First-principles data

Compound & Space group & System & Method & Result & observed \\
\hline
tetragonal Nb$_3$Si & - & - & DFT (r2SCAN) & net magnetic moment μ 0.00 μB per atom & - \\
(NO)(PF$_6$) & R3 & - & the Bethe-Salpeter equation for an X-ray absorption spectrum (on r²SCAN's bands) & BSE absorption cross-section at the first N K-edge peak 17.3 Mb & - \\
CsAlTiO$_4$ & F$\bar{4}$3m & - & DFT (r2SCAN) & shear elastic modulus 30 GPa; Young's modulus 82 GPa & - \\
Ba$_2$PtIn$_2$As$_3$ & P$\bar{6}$m2 & - & r²SCAN+rVV10 & enthalpy of formation -0.92 eV atom⁻¹ & - \\
Tl$_2$PdAs$_4$Se$_6$S$_2$ & P$\bar{1}$ & - & hybrid DFT (HSE06) & computed direct band gap 1.61 eV; computed band gap with SOC 1.49 eV & - \\
AuGaTe$_2$ & Ibam & temperature: 600, bands: hse06, carriers: electrons, doping: 19 & strained cells' levels (r²SCAN, without spin-orbit coupling) & deformation potential constant E$_1$ for electrons 1.7 eV & - \\
TlBi$_3$ & Im$\bar{3}$m & - & r²SCAN+rVV10, from the Fermi surface & mean intraband plasma frequency 9.12 eV & - \\
Ca$_2$AgNi$_2$V$_3$O$_{12}$ & P2$_1$/c & - & r²SCAN+U & maximum local magnetic moment 1.70 Bohr magnetons; saturation magnetisation μ_0M_s 0.00 T; energetic preference for ferromagnetism over the lowest-lying alternative ordering -5 meV per magnetic atom & - \\
LiBO$_2$ & Cmc2$_1$ & - & G0W0 with the Bethe-Salpeter equation (from r²SCAN) & computed optical band gap (G0W0-BSE) 7.40 eV; G0W0-BSE energy of the first direct exciton 7.40 eV; computed binding energy of the exciton associated with the optical gap 1.36 eV & LiBO2 (P21/c): optical gap 7.56 eV (vacuum-UV transmission cutoff) \\
CoRuSi$_2$ & P2$_1$ & gap: HSE06, wavelength: 193, period: 100, width: 30, height: 150 & r²SCAN with the gap of HSE06, with independent particles & film RI at 193 nm 2.86; 193 nm k value of the film 2.32 & - \\
BaTa$_4$O$_6$ & P4/mmm & - & DFT (r2SCAN) & volume per atom 13.0 A^3/atom & - \\
CdBe$_2$Te$_3$ & Cc & - & r²SCAN+rVV10 & theoretical density 5.50 g/cm^3; decomposition energy (negative if stable) 24 meV atom⁻¹; E$_{coh}$ 3.23 eV atom⁻¹ & - \\